Simulation summary

AgCu3Ni2Sn2 (space group Pm)
functional: r2SCAN meta-GGA
volume: 14 Å³ per atom

O2Ti (space group P3221), -1.5% (0001) biaxial strain
functional: DFT (PBEsol)
electron effective mass: 1.16 electron masses
lab value: unstrained O2Ti (anatase, I41/amd): electron mass = 1 m_e (approximate)

BiKO6Ti2 (space group P4/mmm)
functional: r2SCAN meta-GGA
electron effective mass: 0.74 electron masses

O2PbZn (space group P4/nmm)
functional: rev-vdW-DF2
electron effective mass: 0.25 electron masses

AlAs2Ga2N (space group Imm2)
functional: DFT (PBE)
volume: 19 Å³ per atom

AlBa2Se6Ta (space group P4/mmm), P = 2 GPa
functional: DFT (PBE)
change in volume: -3.264 %

BrCuHgS (space group Pmma), +3% (100) biaxial strain
functional: DFT (PBE)
lattice constant a: 9.718 Å
lattice constant b: 4.257 Å
lattice constant c: 9.924 Å
density: 6.084 g/cm³
mean distance to the nearest neighbour: 2.432 Å
shortest distance from Cu to its first shell of neighbours: 2.315 Å
lab value: BrCuHgS (Pmma): a = 10.009, b = 4.138, c = 9.184 Å (diffraction, on the paper's own axes); unstrained BrCuHgS (orthorhombic): density = 6.57 g/cm³ (298 K)

zinc-blende AlAs, +1.5% [001] uniaxial strain
functional: GFN1-xTB (tight binding)
energy relative to the unstrained cell: 0.737 meV/atom
uniaxial stress, positive in tension: 0.752 GPa